Simulation summary

rVV10 run on Al₂As₃In (P3m1) (remark: doubtful) finished: DOS near E_F (about ±0.2 eV) = 0.413 states/eV per atom
GGA-PBE run on IrPt₃Si₄ (Pm) finished: DOS near E_F (about ±0.2 eV) = 0.246 states/eV per atom
GGA-PBEsol run on Mo₂Si₆Ti (C222) finished: DOS near E_F (about ±0.2 eV) = 0.388 states/eV per atom
GGA-PBE run on GeHf₄Si₃ (P2/m) finished: DOS near E_F (about ±0.2 eV) = 0.450 states/eV per atom
r2SCAN+SOC run on Si₂Th₃ (P4/mbm), (100) in-plane biaxial strain of -1% finished: DOS near E_F (about ±0.2 eV) = 0.748 states/eV per atom
WC run on HfTaN2 (P-6m2) finished: DOS near E_F (about ±0.2 eV) = 0.315 states/eV per atom, avg. Fermi velocity v_F = 5.029 10⁵ m/s
GGA-PBE run on corundum-type V2O3 (R-3c) finished: DOS near E_F (about ±0.2 eV) = 0.940 states/eV per atom, largest local spin magnetic moment μ_spin = 1.077 μB [experiment: ordered moment 1.2 μB (for V)]
GGA-PBEsol run on MoSi₆TaV (P2), +2.4% (001) biaxial strain, out-of-plane dimension fixed finished: DOS near E_F (about ±0.2 eV) = 0.450 states/eV per atom
GGA-PBE run on HfSnSe4 (R-3m) finished: DOS near E_F (about ±0.2 eV) = 0.386 states/eV per atom
optB88-vdW run on HfNb4N5 (Immm), at 4 GPa finished: DOS near E_F (about ±0.2 eV) = 0.361 states/eV per atom
r²SCAN run on YLaCo2Si2 (P4mm), at 6 GPa finished: DOS near E_F (about ±0.2 eV) = 0.690 states/eV per atom
r²SCAN run on CoPdSi₄Ta₂ (Pm), at a pressure of 3 GPa finished: DOS near E_F (about ±0.2 eV) = 0.458 states/eV per atom
WC run on CaNb₂O₆Sr (P4/mmm) finished: DOS near E_F (about ±0.2 eV) = 0.234 states/eV per atom
r2SCAN+D3(BJ) run on bcc molybdenum finished: DOS near E_F (about ±0.2 eV) = 0.559 states/eV per atom, avg. Fermi velocity v_F = 8.506 10⁵ m/s, polycrystalline shear modulus in the Voigt-Reuss-Hill approximation = 133.3 GPa, E_Hill = 345.3 GPa, elastic constant C11 = 511.8 GPa, elastic constant C12 = 166.3 GPa [experiment: shear modulus 122 GPa (bcc), Young's modulus 324 GPa (bcc, 298 K), C11 460 GPa (bcc, single crystal, 298 K), C12 161.6 GPa (298 K, ultrasonic pulse superposition)]
rVV10+U run on CoLa₂O₆Ti (Fm3̄m) finished: DOS near E_F (about ±0.2 eV) = 0.207 states/eV per atom, spin polarisation in the vicinity of the Fermi level = 99.95 %, largest local spin magnetic moment μ_spin = 0.933 μB [experiment: CoLa2O6Ti (P21/c): ordered moment 2.88 μB (for Co, 1.5 K, neutron powder diffraction)]
r²SCAN run on AuIn2Sn2 (C2/c), +2.4% uniaxial strain along [001] finished: DOS near E_F (about ±0.2 eV) = 0.405 states/eV per atom, σ (uniaxial, tension positive) = 1.027 GPa
LDA run on Ga₃N₄Sb (P4̄3m) finished: DOS near E_F (about ±0.2 eV) = 0.262 states/eV per atom
rev-vdW-DF2 run on MoS₄Ti (P6̄m2) (remark: doubtful) finished: DOS near E_F (about ±0.2 eV) = 0.191 states/eV per atom
GGA-PBEsol run on AlCInZr (P6̄m2) finished: DOS near E_F (about ±0.2 eV) = 0.539 states/eV per atom
MS2 run on AlNi (R3̄m) finished: DOS near E_F (about ±0.2 eV) = 0.394 states/eV per atom
PBE+D3 run on AsGa₃InN₃ (P3m1) finished: DOS near E_F (about ±0.2 eV) = 0.118 states/eV per atom
rSCAN run on TiW (R3̄m) finished: DOS near E_F (about ±0.2 eV) = 1.396 states/eV per atom, avg. Fermi velocity v_F = 3.941 10⁵ m/s
r²SCAN run on Ge₂NiRu (Pmc2₁) finished: DOS near E_F (about ±0.2 eV) = 0.243 states/eV per atom
LDA run on CoNiPd₂ (P3m1) finished: DOS near E_F (about ±0.2 eV) = 1.271 states/eV per atom, avg. Fermi velocity v_F = 2.786 10⁵ m/s, spin polarisation in the vicinity of the Fermi level = -66.12 %, largest local spin magnetic moment μ_spin = 1.880 μB
GGA-PBEsol run on ClIn₂Sb (R3̄m) finished: DOS near E_F (about ±0.2 eV) = 0.485 states/eV per atom
GGA-PBEsol run on CrN₂Zr (P4/mmm) finished: DOS near E_F (about ±0.2 eV) = 0.352 states/eV per atom, avg. Fermi velocity v_F = 5.803 10⁵ m/s, spin polarisation in the vicinity of the Fermi level = 16.22 %, polycrystalline shear modulus in the Voigt-Reuss-Hill approximation = 155.2 GPa, E_Hill = 384.5 GPa, elastic constant C11 = 470.6 GPa
r2SCAN+rVV10 run on C₂N₃Zr₅ (C2/m), uniaxial strain ε = +1.5% along [100] finished: DOS near E_F (about ±0.2 eV) = 0.270 states/eV per atom
GGA-PBEsol run on CNNbW (Pmm2), in the unit cell of TaNbCN finished: DOS near E_F (about ±0.2 eV) = 0.128 states/eV per atom
GGA-PBEsol run on B2 RuAl (Pm-3m) finished: DOS near E_F (about ±0.2 eV) = 0.778 states/eV per atom, avg. Fermi velocity v_F = 5.671 10⁵ m/s
GGA-PBEsol run on Al₅Mg₂ (C2/m), in the unit cell of In₂Al₅ finished: DOS near E_F (about ±0.2 eV) = 0.443 states/eV per atom
GGA-PBE run on WC-type zirconium monotelluride, (0001) in-plane biaxial strain of +0.75% (remark: doubtful) finished: DOS near E_F (about ±0.2 eV) = 0.173 states/eV per atom
SCAN run on Os (P63/mmc) (remark: doubtful) finished: DOS near E_F (about ±0.2 eV) = 0.530 states/eV per atom